First-principles data

r²SCAN run on Mn2Pd6Cu (space group P42/mnm) finished: theoretical energy gap = 0.0 eV
HSE06 run on Cu2MgZrSe4 (space group I-42m) finished: theoretical energy gap = 2.1 eV
HSE06 run on Sr2SnO4 (space group Pbam) finished: theoretical energy gap = 4.2 eV; vs measured: Sr2SnO4 (Cmce): optical gap 4.6 eV (roughly, at an unstated temperature, by optical absorption)
HSE06 with spin-orbit coupling run on Ag3Sn2Ge3P6 (space group I-43m) finished: theoretical energy gap = 0.5 eV
HSE06 run on HfW2O8 (space group P2/c) finished: theoretical energy gap = 4.9 eV
HSE06 run on Cu2HgSiTe2Se2 (space group Fmm2) finished: theoretical energy gap = 0.7 eV
r²SCAN run on Zr2Ru5Si3 (space group R-3m) finished: theoretical energy gap = 0.1 eV
r²SCAN run on Lu16Bi15AuO48 (space group R3) finished: theoretical energy gap = 0.9 eV
DD-r2SCANH with spin-orbit coupling run on sulvanite-type Cu3TaS4 finished: theoretical energy gap = 3.2 eV; vs measured: band gap 2.83 eV (powder, optical spectroscopy)
HSE06 run on Sr5CaO6 (space group C2/m) finished: theoretical energy gap = 4.8 eV
LDA run on Ti5Sn3 (space group P63/mcm) finished: theoretical energy gap = 0.0 eV
HSE06 run on TcGe63 (space group P-43m) finished: theoretical energy gap = 0.0 eV